Calculated properties

## AlO6Pb2Ta [P4/mmm]
PBEsol results
θD from the mean sound velocity: 481.7 K

## NiCuAl [P3m1]
PBEsol results
θD from the mean sound velocity: 425.4 K

## In8P3As5 [Amm2]
PET-OMat-S (machine-learned potential) results
θD from the mean sound velocity: 254.6 K

## ordered CdSe0.5Te0.5 [R3m]
bond-order (force field) results
θD from the mean sound velocity: 185.1 K

## L10 NiZn [P4/mmm]
PBE results
θD from the mean sound velocity: 388.6 K

## Zr2N2O [I4/mmm]
PBE results
θD from the mean sound velocity: 392.8 K

## Mg2O6SiTi [R3]
PBE results
θD from the mean sound velocity: 780.1 K

## Au2BrF [I41md]
PBE+D3(BJ) results
θD from the mean sound velocity: 91.31 K

## GeO5W [Amm2]
PET-OMAD-S (machine-learned potential) results
θD from the mean sound velocity: 518.1 K

## Si [Ia-3]
PBE results
θD from the mean sound velocity: 608.3 K
measured: Debye temperature 517 K (polycrystal, calorimetric, low-temperature heat capacity)

## BrLaS4Sc2 [P4/mmm]
PBEsol results
θD from the mean sound velocity: 241.6 K

## CdLaLiSb2 [Pmmm]
PBEsol results
θD from the mean sound velocity: 228.3 K

## HfN3Zr2 [Immm]
PBEsol results
θD from the mean sound velocity: 601.4 K

## ordered Sn0.1Ge0.9 [Cm]
PET-OMAD-S (machine-learned potential) results
θD from the mean sound velocity: 290.9 K

## NaNbO3 [Pm-3m]
MACE-MPA-0 (machine-learned potential) results
θD from the mean sound velocity: 665.8 K

## PdPt3Si4 [Pm]
LDA results
θD from the mean sound velocity: 355.8 K

## BiK2SbTe4 [C2/m], fixed Tl2BiSbTe4 cell
PBEsol results
θD from the mean sound velocity: 187.4 K

## wurtzite AlP [P6_3mc]
r2SCAN+D3(BJ) results
θD from the mean sound velocity: 557.5 K
measured: AlP (F-43m): Debye temperature 687 K (300 K)

## Ni [Fm-3m]
PBEsol results
θD from the mean sound velocity: 520.6 K
measured: Debye temperature 456 K (calorimetric, low-temperature limit)

## As2GaIn2N [Cm]
PET-OMat-S (machine-learned potential) results
θD from the mean sound velocity: 285.0 K

## NNbO3Ti [P2_1]
PBEsol results
θD from the mean sound velocity: 685.8 K

## HfO8Si3 [P2/m]
PBE results
θD from the mean sound velocity: 815.7 K

## B3InSb4 [Pmm2]
PET-OMAD-S (machine-learned potential) results
θD from the mean sound velocity: 329.1 K

## CaZnO2 [R-3m]
rigid-ion Morse (force field) results
θD from the mean sound velocity: 524.6 K